crystal  symmetry  system  functional  remark  theoretical band gap [eV]  measured
Rh14SiGe  Fmm2  -  r²SCAN  -  0.00  -
Sc4Ga2AlBN8  P1  -  HSE  -  2.70  -
AgAl  P4/nmm  (100) surface, 7.1 Å film  TASK  -  0.00  -
Pt2AuCu  R-3m  (11-20) surface, 12.4 Å film  r²SCAN  -  0.00  -
Ba2HfS2Se2  I4/mmm  (100) surface, 7.4 Å film  r²SCAN  -  1.17  -
Ta2NbP  -  slab cut parallel to the (010) plane, about 14 Å thick (on the ordered crystal's own axes), with Zr for the outermost Nb  HSE03  -  0.00  -
(100)-oriented Cu2SiSe3 surface  Cmc21  11.5 Å film  HISS  -  2.50  -
RbK2Bi  P-6m2  -  HISS+SOC  doubtful: the gap is so narrow that the bands may be crossed or inverted  0.11  -
Ti3Ru4Zn  R-3m  (11-20) surface, 6.4 Å film  HSE  -  0.00  -
CsTiO6I  P312  (11-20) surface, 10.4 Å film  HISS+SOC  -  4.76  -
Al4InGaP4As2  Cm  -  HSE  -  2.18  -
Ba2Pd2SeS3  Pm  -  HSE  -  1.30  -
Ag2V3S6Te  P-62m  -  HSE  -  0.00  -
CsKPb2Br6  Amm2  -  HSE  -  3.64  -
KTaN2  I-42d  -  r2SCAN+rVV10  -  3.06  KTaN2 (Pbca): band gap 2.5 eV (powder, diffuse reflectance)
Ba2MgBi2  Cmc21  (110) surface, 14.4 Å film  HSE  -  0.95  -